Simulation summary

With r²SCAN+rVV10, we obtain for BeHf6Cl12 [R-3, #148] a heat of formation of -1.8 eV per atom.
With r²SCAN+U, we obtain for a (10-14)-oriented surface of ilmenite NiTiO3 (on: cation) a CO adsorption energy (ΔE_ads) at a cationic metal or metalloid center of -0.64 eV.
Calculations on KBiTiO4 [P21/c, #14] with r²SCAN+rVV10 yield a net magnetization of 0.0 μB/atom.
With HSE06, we obtain for Bi(TeO3)I [P21/c, #14] a heat of formation of -0.9 eV per atom.
Calculations on InTi7NbSi15O48 [P1, #1] with r²SCANh yield an atomic volume of 12 Å³/atom.
Calculations on Cs4RbBiNbO3 [P21/c, #14] with r²SCAN+rVV10 yield a bulk modulus B of 14 GPa.
Calculations on the (121) surface of Ir4Zn [I4/m] with r²SCAN yield an E_surf of 2.2 J/m^2.
Measurements on TeO2 (Pbca) find a density of 5.9 g/cm³ (orthorhombic, 298 K). Measurements on TeO2 (P41212) find a cohesive energy of 241.8 kcal/mol. Calculations on β-TeO2 [Pbca] with r²SCAN yield a crystallographic density D_x of 5.55 g/cm³, a ΔE vs. competing phases of -63 meV per atom and an E_coh per atom of 3.71 eV per atom.
With r²SCAN, we obtain for Nb9O [P-3m1, #164] an atomic volume of 17 Å³/atom.
With r²SCAN, we obtain for Na3PtAg2Sn3 [P-62m, #189] a net magnetization of 0.0 μB/atom.
With the study of doping limits (r²SCAN, against HSE06's band edges), we obtain for SiC [R-3m, #166] a p-type pinning level E_pin − E_VBM of -1.39 eV and an n-type dopability limit below the conduction-band minimum (CBM) of -0.82 eV.
Calculations on Ni2W(CN)8 [I4/mcm, #140] with r²SCAN yield a crystallographic density D_x of 2.27 g/cm³, a ΔE vs. competing phases of 420 meV per atom and an E_coh per atom of 5.79 eV per atom.
With the study of adsorption in the RPA (on RPBE's orbitals and structures), we obtain for a (0 1 0)-oriented surface of NiBe [Cmcm, #63] (sites: 2) an energy of on-top H relative to its most favourable other adsorption site in the random phase approximation of 0.19 eV and a RPA energy of CO bound to a single surface atom minus that at its lowest-energy other site of -0.01 eV.
With r²SCAN+rVV10, averaged at 300 K, we obtain for Mg5O4(OH)F [P-3m1, #164] an average effective mass of holes of 3.73 m_e.
Calculations on Na2ScInS4 [P2/m, #10] with r²SCAN+rVV10 yield a net magnetization of 0.0 μB/atom.
Calculations on HfOS [P213, #198] with G0W0@r²SCAN yield a smallest vertical quasi-particle gap at the G₀W₀ level with an r²SCAN reference of 5.10 eV and a minimum direct gap minus fundamental gap from G0W0 on top of r2SCAN of 0.74 eV.
Calculations on a (1 7 0)-oriented surface of HfTaB3 [Cmcm, #63] with r²SCAN yield an E_surf of 3.2 J/m^2.
Calculations on CaY2ThC5 [P2/m, #10] with r²SCAN yield a bulk modulus B of 92 GPa.
Calculations on the (01-13) surface of Nd6O7Se2 [P-3m1] with r²SCAN (remark: 4f levels left out) yield an ionization potential (IP) of 4.6 eV.
With r²SCAN+rVV10, we obtain for La3GaTe2 [Fddd, #70] a bulk modulus B of 54 GPa.
With HSE06, we obtain for Ba2ZnO2Te [P4/mmm, #123] a calculated energy band gap of 0.9 eV.
Calculations on Cr3O5 [Cmcm, #63] with r²SCAN yield a bulk modulus B of 202 GPa.
As measured, LiBiO3 (Pccn) has an optical gap of 1.63 eV (diffuse reflectance) and an optical gap of 1.8 eV (diffuse reflectance). With HSE06, we obtain for LiBiO3 [Pnna] a calculated lowest direct bandgap of 2.45 eV, a calculated band gap including spin-orbit coupling of 2.49 eV, a crystallographic density D_x of 7.24 g/cm³ and a ΔE vs. competing phases of 27 meV per atom.
With HSE06, we obtain for BiFe(BO3)2 [R-3, #148] a calculated energy band gap of 3.2 eV.
Calculations on a (20-23)-oriented surface of MnGe [P63/mmc, #194] with r²SCAN yield a vacuum work function of 4.5 eV.
With r²SCAN+rVV10, we obtain for InSnNb2S4 [Pmm2, #25] a net magnetization of 0.0 μB/atom.
Experimentally, SnS (Pnma) has a formation enthalpy of -100 kJ/mol. Calculations on SnS [R-3m, #166] with HSE06+D3 yield a heat of formation of -0.4 eV per atom.
Calculations on Y2Se3 [Pnma, #62] with r²SCAN+rVV10 yield a hydrogenic donor ionization energy E_D of 22.3 meV, an a_B* of a hydrogen-like donor of 18.3 Å and a static dielectric constant for point-charge screening of 17.5.
Calculations on Ga2GeTe2 [P3m1, #156] with the study of doping limits (r²SCAN+rVV10, against HSE06's band edges) yield an n-type dopability limit below the conduction-band minimum (CBM) of 0.05 eV and a p-type pinning level E_pin − E_VBM of -0.89 eV.
With r²SCAN, we obtain for the (0001) surface of Ru3B2 [P63/mmc] (slab: large) an adsorption energy E_ads of N at the r2SCAN level of -0.86 eV, an adsorption energy E_ads of O at the r2SCAN level of -0.33 eV and a r2SCAN adsorption energy of N relative to that of O of -0.52 eV.
With the study of doping limits (r²SCAN+rVV10, against HSE06's band edges), we obtain for Ca3MgSe4 [Cmmm, #65] a p-type pinning level E_pin − E_VBM of -0.30 eV, an n-type dopability limit below the conduction-band minimum (CBM) of 0.15 eV and a larger of the n-type and p-type doping limits of 0.15 eV.
Calculations on a (0001)-oriented surface of Ta9Sn3N4 [P63/mcm, #193] with r²SCAN (remark: on (0001), next to Sn) yield a r2SCAN activation energy for H2 dissociation from the gas phase of 1.46 eV, an E_TS(H2 dissociation, r²SCAN) of 1.46 eV and an E_ads(dissociated H2, adjacent fragments, r2SCAN) of 1.18 eV.